Calculated properties

Ca2Mg2Au4AlGa (space group C222) was studied in PBEsol (remark: without LO-TO splitting), where its top optical phonon equals 323 cm-1.

Within HSE06, Ni2LaCaAs2 (space group No. 164) (remark: without LO-TO splitting) is found to have a top optical phonon of 237 cm-1.

ordered Ba0.25Ca0.75ZnGe (space group No. 12) was studied in PET-OMAD-S (machine-learned potential) (remark: without LO-TO splitting), where its top optical phonon equals 235 cm-1.

KAgC2 (space group P4/mmm) (-2.25% biaxial strain in the (110) plane) was studied in LDA (remark: without LO-TO splitting), where its top optical phonon equals 2088 cm-1. Measurements on unstrained KAgC2 (P4/mmm) find a highest zone-centre phonon of 1963 cm⁻¹ (Raman).